crystal & space group & case & experiment & functional & work function Φ [eV] \\
\hline
LaIrGe2 & - & (001) film, about 9 Å thick & - & GGA-PBEsol & 4.06 \\
Pt3Cu2(10-10) slab & P-3m1, trigonal & d_slab = 9.4 Å & - & r²SCAN & 5.07 \\
Sc6As2S(010) slab & C2/m, monoclinic & d_slab = 3.7 Å & - & r²SCAN & 2.83 \\
RhNi3Si2(010) slab & Pmc2_1, orthorhombic & d_slab = 13.8 Å & - & GGA-PBEsol & 4.72 \\
Mg2Pd3Sb(10-10) slab & P-3m1, trigonal & d_slab = 7.8 Å & - & DFT-LDA & 4.27 \\
Zr3Fe2Au & - & film, in (101) orientation,, film thickness ~9 Å, plane indexed on the ordered lattice, Ru replacing the outermost Fe atoms & - & GGA-PBEsol & 3.85 \\
HfTiNi2 & R-3m & (11-20) surface, 4.1 Å film & - & GGA-PBEsol & 3.76 \\
La6In2Sb & - & film, in (10-10) orientation,, film thickness ~8 Å, plane indexed on the ordered lattice, Zn replacing the outermost In atoms & - & r²SCAN & 2.85 \\
CeOBiS2(100) slab & P4/nmm, tetragonal & d_slab = 8.0 Å & - & GGA-PBEsol & 3.81 \\
L12 TiPt3(311) slab & Pm-3m, cubic & d_slab = 4.7 Å & TiPt3 (Pm-3m): work function = 5.02 eV (single crystal, (111) face, ultraviolet photoelectron spectroscopy) & r²SCAN & 4.88 \\
Ta3Mo2Rh & Cmmm & (010) surface, 6.7 Å film & - & HSE & 4.72 \\
Zr6CuTe2(10-10) slab & P-62m, hexagonal & d_slab = 19.7 Å & - & GGA-PBEsol & 3.65 \\